Calculated properties

Within r²SCAN and r²SCAN+rVV10, Mg(BF4)2 (C2/m) is found to have an electronic permittivity of 1.82, an ionic permittivity of 1.75, a refractive index of 1.35, a birefringence of 0.002, a reflectance below the gap of 0.022 and an electronic polarisability of 6.23 Å³ per formula unit.
Within r²SCAN+U, inverse spinel CoGa2O4 (Imma, no. 74) is found to have a rms displacement at 298 K (O, a) of 0.069 Å, a rms displacement at 298 K (O, b) of 0.067 Å and a rms displacement at 298 K (O, c) of 0.067 Å.
BaIn2P2 (P2_1/m, no. 11) was studied in r²SCAN+rVV10 (remark: without LO-TO splitting), where its highest zone-center phonon equals 291 cm⁻¹.
3R-ZrCl2 (R3m) was studied in r²SCAN+rVV10, where its formation energy equals -2.04 eV per atom. In the lab, ZrCl2 (phase not stated) shows a formation enthalpy of -502 kJ/mol (298.15 K).
Within r2SCAN meta-GGA, Ga2Ti7O6 (C2/m) is found to have a mean phonon frequency (Ga) of 183 cm-1, a mean phonon frequency (Ti) of 261 cm-1 and a mean phonon frequency (O) of 447 cm-1.
Within r2SCAN meta-GGA, Al2SeO6 (Pnnm, no. 58) (for T = 300 K) is found to have a cubic forces at classical thermal displacements percent of harmonic of 10, a four phonon percent of heat carrying phonons scattering of 2 and a tunnelling percent of conductivity of 1.
valentinite (Sb2O3) was studied in r2SCAN meta-GGA, where its formation energy equals -1.40 eV per atom. In the lab, Sb2O3 (Pccn) shows a formation enthalpy of -708.7 kJ/mol (298 K, assessed thermochemical value).
Within r²SCAN+rVV10, MnS6F2 (C2/m) is found to have a formation energy of -0.78 eV per atom.
Within HSE06 with spin–orbit coupling, holes in the valence band of YBO2Se (Cmc2_1, no. 36) is found to have a highest power factor over relaxation time (300 K) of 6.9 ×10¹⁰ W/(m K² s), a highest power factor over relaxation time (600 K) of 13 ×10¹⁰ W/(m K² s) and a highest power factor over relaxation time (900 K) of 18 ×10¹⁰ W/(m K² s).
Within r²SCAN with spin–orbit coupling, electron transport in CaPdTe (P6_3/mmc, no. 194) (remark: The undoped crystal's own electrons and holes change the coefficient by 10 μV/K or more up to 10¹⁸ per cm³ at 300 K, up to 10¹⁹ at 600 K and up to 10²⁰ at 900 K, and the second set's often at heavier doping and lower temperature too. Those values, of which some even have their sign reversed, hang on the gap, and on giving electrons and holes the same relaxation time. r2SCAN usually makes a gap too narrow. HSE06 gives these bands a gap of 0.14 eV) is found to have a Seebeck coefficient at 600 K (doping 1e+18 per cm³) of 16 μV/K, a Seebeck coefficient at 600 K (doping 1e+19 per cm³) of -94 μV/K, a Seebeck coefficient at 600 K (doping 1e+20 per cm³) of -216 μV/K and a Seebeck coefficient at 600 K (doping 1e+21 per cm³) of -168 μV/K.
Within r²SCAN with spin–orbit coupling, electrons in KCuZrSe3 (Cmcm) (remark: The undoped crystal's own electrons and holes change the coefficient by 10 μV/K or more up to 10¹⁹ per cm³ at 600 K and up to 10²⁰ at 900 K, and the second set's often at heavier doping and lower temperature too. Those values hang on the gap, and on giving electrons and holes the same relaxation time. r2SCAN usually makes a gap too narrow. HSE06 gives these bands a gap of 0.96 eV) is found to have a Seebeck coefficient at 900 K (doping 1e+18 per cm³) of -5 μV/K, a Seebeck coefficient at 900 K (doping 1e+19 per cm³) of -159 μV/K, a Seebeck coefficient at 900 K (doping 1e+20 per cm³) of -304 μV/K and a Seebeck coefficient at 900 K (doping 1e+21 per cm³) of -115 μV/K.
Zr5Si3N (P6_3/mcm, no. 193) was studied in r2SCAN meta-GGA, where its phonon-limited resistivity at 300 K equals 72.0 μΩ cm.